Calculated properties

With PET-OMat-S (machine-learned potential), we obtain for Sc6P2As3Sb [C2/m] a VRH shear modulus G of 48.20 GPa, a Hill-averaged Young's modulus of 121.0 GPa, a Poisson's ratio (Voigt–Reuss–Hill average) of 0.255, an aggregate compressional wave velocity V_P of 5.702 km/s, a v_t (polycrystal) of 3.272 km/s and a Debye temperature from elastic constants of 393.2 K.
With r2SCAN meta-GGA, we obtain for a (10-10) slab of Hf6AgSb2 (slab thickness of about 13 Å, surface indexed in the ordered cell) a N(E) within ~0.2 eV of E_F of 0.804 states/eV per atom.
Calculations on FeBiSbF8 [Cm] with revPBE0 yield a maximum spin magnetic moment on a single atom of 3.750 μB.
Calculations on AgGaS2 [I4/mcm] with r2SCAN meta-GGA yield a median photon energy hν for optical transitions of 5.704 eV.
With DFT-LDA, we obtain for Ag substituting for Ti (Ag_Ti) in TiTaAl4 [Cmcm] (1 in every 6 substituted) a N(E) within ~0.4 eV of E_F of 0.444 states/eV per atom.
With MACE-MPA-0 (machine-learned potential), we obtain for Mg19Sn2In3 [P1] (mid pair) a pair interaction energy (negative = attractive) of -0.071 eV.
Calculations on a (100) slab of SrAg2GaGe [I4mm] (4.5 Å thick film) with DFT (PBEsol) yield a calculated band gap E_g of 0.00 eV.
Calculations on Pb substituting for Si (Pb_Si) in HP-clinoenstatite MgSiO3 (1 in every 8 substituted) with r2SCAN+rVV10 (remark: doubtful: it includes the strain energy of another functional's geometry) yield an energy of substitution of 7.69 eV.
Calculations on Sb substituting for Te (Sb_Te) in Cd5S3Te2 [Cm] (1 in every 6 substituted) with DFT-LDA (remark: doubtful) yield a total magnetic moment per cell of 0.000 μB and a maximum spin magnetic moment on a single atom of 0.000 μB.
With v2-sregTM, we obtain for a neutral Se-site vacancy (V_Se) in PtBi2Se [R-3m] (periodic cell with 28 atoms) a N(E) within ~0.4 eV of E_F of 0.501 states/eV per atom.
Calculations on a neutral C-on-Mo antisite defect (C_Mo) in Ta2MoSi2C5 [P3m1] (relative to the pure elements, supercell of 40 atoms) with r2SCAN+SOC (remark: doubtful: it includes the strain energy of another functional's geometry) yield an E_form of 2.53 eV.
With MGGAC, we obtain for a (100) slab of TiPtAuCu [I-4m2] (9.7 Å thick film) a WF of 4.96 eV.
With DFT (PBEsol), we obtain for a (100) slab of WFePt2 [I4/mmm] (3.8 Å thick film) a calculated band gap E_g of 0.00 eV.
Calculations on Rb2TiBrCl5 [I4mm] with r2SCAN meta-GGA yield an atomic volume of 28.6 Å^3/atom.
Calculations on Li2TlMnBr6 [P-1] with DFT (PBEsol) yield a Debye temperature from elastic constants of 143.8 K.
Calculations on paraelectric BaAl2O4 with HSE06 hybrid DFT yield a unit-cell edge length a of 5.208 angstrom, a length of lattice vector c of 8.885 angstrom, a density of 4.062 g cm⁻³, an average distance from each atom to its closest neighbor of 1.909 angstrom and an average distance between Al and its 4 nearest neighbours of 1.748 angstrom. As measured, it has a = 5.224, c = 8.795 Å. As measured, BaAl2O4 (P63) has a density of 3.99 g/cm³.
With BEEF-vdW, we obtain for a neutral F interstitial in AgSnF6 [P-1] (32-atom cell, from the pure elements) (remark: doubtful: it includes the strain energy of another functional's geometry) an E_form of 0.81 eV.
Calculations on TiNiC [P-62m] with DFT-LDA yield a N(E) within ~0.4 eV of E_F of 0.523 states/eV per atom.
Calculations on InCoSb [F-43m] with rev-vdW-DF2 yield a N(E) within ~0.4 eV of E_F of 0.726 states/eV per atom.
With DFT (PBEsol), we obtain for a neutral Pt-site vacancy (V_Pt) in ZrPtGa2 [Pnma] (relative to the pure elements, supercell of 32 atoms) an E_form of 2.60 eV.
With HSE06 hybrid DFT, we obtain for Ge2TeSeS5 [Cm] (remark: doubtful: it includes the strain energy of another functional's geometry) a ΔH_mix relative to Ge2TeSe6 (C2/m) and Ge2TeS6 (C2/m) of 11.06 meV per atom.
Calculations on a two-dimensional crystal of SbVS4 [P2/m] (3-layer) with r2SCAN+rVV10 yield a WF of 5.79 eV.
With DFT (PBEsol), we obtain for a neutral Al-site vacancy (V_Al) (9-fold site) in Ta5Al3 [Fmmm] (32-atom host supercell, Al-rich regime) an E_form of 2.59 eV.
With r2SCAN meta-GGA, we obtain for α-VIr [Cmmm] a unit-cell edge length a of 5.740 angstrom, a unit-cell parameter b of 6.728 angstrom, a length of lattice vector c of 2.812 angstrom, a density of 14.87 g cm⁻³, an average distance from each atom to its closest neighbor of 2.484 angstrom and a minimum nearest-neighbour distance of 2.329 angstrom. As measured, VIr (Cmmm) has a = 5.791, b = 6.756, c = 2.796 Å (diffraction, on the paper's own axes).
Calculations on the (001) surface of wolframite-type MgWO4 [P2/c] (7.4 Å film) with DFT (PBEsol) yield a surface formation energy of 1.32 J/m2.
With DFT (PBEsol), we obtain for S substituting for O (4-fold site) in M-type GdTaO4 [C2/c] (1 in 16) a total magnetic moment per cell of 28 μB and a maximum spin magnetic moment on a single atom of 6.875 μB.
Calculations on Li substituting for Pd (site 3 of 7) in Pd13Cu3 [Amm2] (1 in 26) with r2SCAN+rVV10 yield a N(E) within ~0.4 eV of E_F of 1.250 states/eV per atom.
With DFT (PBEsol), we obtain for MoRu10Co [R-3] a N(E) within ~0.4 eV of E_F of 1.101 states/eV per atom.
With HSE06 hybrid DFT, we obtain for Ga4P3Sb [Amm2] a calculated largest gap near E_F of 0.883 eV and a calculated gap between the highest occupied and lowest unoccupied levels of 0.883 eV.
With mTASK, we obtain for Ti9In3O2 [P-3m1] a N(E) within ~0.4 eV of E_F of 0.807 states/eV per atom.
With DFT (PBEsol), we obtain for Nb4W3Mo4 [C2/m] a Debye temperature from elastic constants of 389.2 K.
With DFT (PBEsol), we obtain for ZrTa6W [Pm-3] an atomic volume of 18.2 Å^3/atom.